DFT results

* ScNiCoIn (F-43m): HSE06 heat of formation -0.5 eV/atom
* Ga2Al2P2AsSb (Pmm2): SCAN heat of formation -0.4 eV/atom
* ordered Zr0.25Ti0.75Si (Pm): r2SCAN+SOC heat of formation -0.8 eV/atom
* Y2La3Mg (P4/mmm): mBEEF heat of formation 0.0 eV/atom
* AgPt3 (P4/mmm): HSE06 heat of formation 0.0 eV/atom
* GaIrNb (P-62m): HSE06 (remark: doubtful: it includes the strain energy of another functional's geometry) heat of formation -0.7 eV/atom
* In6N2P2SbAs (P1): LDA (remark: doubtful: it includes the strain energy of another functional's geometry) heat of formation -0.1 eV/atom
* W6Ge2P (P-62m): PBEsol heat of formation 0.1 eV/atom
* Pt5LaP (P4/mmm): HSE06 heat of formation -0.8 eV/atom
* Al2CuAsS2 (I-4m2): MS2 (remark: doubtful: it includes the strain energy of another functional's geometry) heat of formation -0.7 eV/atom
* AgAu2TlTiS4 (P-42m): r²SCAN heat of formation -0.6 eV/atom
* IrMo (Cmmm): HSE06 heat of formation -0.2 eV/atom
* LaY (P-3m1): WC (remark: doubtful: it includes the strain energy of another functional's geometry) heat of formation 0.1 eV/atom
* Fe2Sr3O5 (Immm): PBEsol (remark: doubtful) heat of formation -2.2 eV/atom
* Mg2SrBa2P4 (C2/m): PET-OMAD-S (machine-learned potential) heat of formation -1.0 eV/atom
* Sc2CuLiTe4 (I-42m): HSE06 heat of formation -1.0 eV/atom
* B11 TiAg (P4/nmm): r²SCAN heat of formation -0.1 eV/atom [experiment: formation enthalpy = -3.199 kJ/mol (powder, direct synthesis calorimetry)]
* Au3Rb2Cs (P4/mmm): rSCAN (remark: doubtful: it includes the strain energy of another functional's geometry) heat of formation -0.3 eV/atom
* CrW3 (Pm-3n): PBEsol heat of formation 0.1 eV/atom
* InNaGeO4 (I-4): PBEsol heat of formation -1.7 eV/atom
* MoWGe2Si2 (Amm2): HSE06 (remark: doubtful: it includes the strain energy of another functional's geometry) heat of formation -0.2 eV/atom
* CaPd2Sb (R-3m): r²SCAN heat of formation -0.8 eV/atom
* TaAl2 (Cmcm): r²SCAN heat of formation -0.3 eV/atom
* LiAgTa2O6 (R3): r²SCAN heat of formation -2.6 eV/atom
* MgZnY (P-62m): revTPSS heat of formation -0.1 eV/atom
* B3P2Bi (P3m1): PBEsol heat of formation 0.2 eV/atom
* wurtzite aluminum phosphide: PBEsol heat of formation -0.6 eV/atom [experiment: AlP (cubic, F-43m): formation enthalpy = -164.4 kJ/mol (298 K)]
* CdSiS3 (R-3): r2SCAN+D3(BJ) heat of formation -0.7 eV/atom
* Pb4Br4I3Cl (Cm): rVV10 heat of formation -1.1 eV/atom
* HfRu4Zn2Ge (P4/mmm): PET-OMat-S (machine-learned potential) heat of formation -0.3 eV/atom
* Cu3MgB (Pm-3m): LAK heat of formation 0.1 eV/atom
* ordered InAs0.75Sb0.25 (R3m): r²SCAN heat of formation -0.3 eV/atom